DFT results

According to PBEsol, ScCrW<sub>4</sub> [Cm] has a volume of 15.5 Å³/atom.

According to r²SCAN, ScVCr<sub>2</sub>O<sub>6</sub> [R3] (remark: not the ground state) has a volume of 10.3 Å³/atom.

According to PBEsol, AgNiI<sub>4</sub> [C2] has a volume of 33.6 Å³/atom.

Experiment gives PtS (P42/mmc) a volume of 18.36 Å³/atom (diffraction). At the rSCAN level, cooperite (PtS) shows a volume of 18.7 Å³/atom.

At the r²SCAN level, HfVPd10 [C2/m] shows a volume of 15.1 Å³/atom.

According to BEEF-vdW, BaMnNiAs<sub>2</sub> [I-4m2] (↑↑ spin arrangement) has a volume of 21.5 Å³/atom.

When SrZrO3 (Pnma) at ambient pressure is measured, the volume is 13.79 Å³/atom (diffraction). At the MACE-MPA-0 (machine-learned potential) level, tetragonal SrZrO<sub>3</sub> (at 3 GPa) shows a volume of 14.1 Å³/atom.

At the MACE-MPA-0 (machine-learned potential) level, NbWPtCu [Pmm2] (at 16 GPa) shows a volume of 14.4 Å³/atom.